Calculated properties

NaTl2LuF6 [Fm-3m, No. 225]; r²SCAN; V/N: 16.7 Å³ per atom
Ag2PdCl6 [Pnnm, No. 58]; r²SCAN; V/N: 23.0 Å³ per atom
CeCuOSe [P4/nmm, No. 129]; PBE; ΔEf: -1.90 eV/atom
AgO [I41/a, No. 88]; r²SCAN; V/N: 13.4 Å³ per atom; vs measured: volume 13.31 Å³/atom (diffraction)
Li3ZrPd4 [Im-3m]; r²SCAN; calculated electronic band gap: 0.00 eV
Mn2Ir3(CN)7 [Cm]; r²SCAN; net magnetic moment μ: 0.00 Bohr magnetons per atom
BaMnCrF7 [Imma, No. 74]; PBE; density: 3.69 g/cm3; cohesive energy (E_coh): 4.75 eV/atom
CsGeI3 [R3m, No. 160]; r2SCAN+rVV10, from the elastic constants; polycrystalline P-wave velocity VP: 2.37 km/s; polycrystalline shear wave velocity vs: 1.39 km/s; θD from the elastic constants Cij: 131 K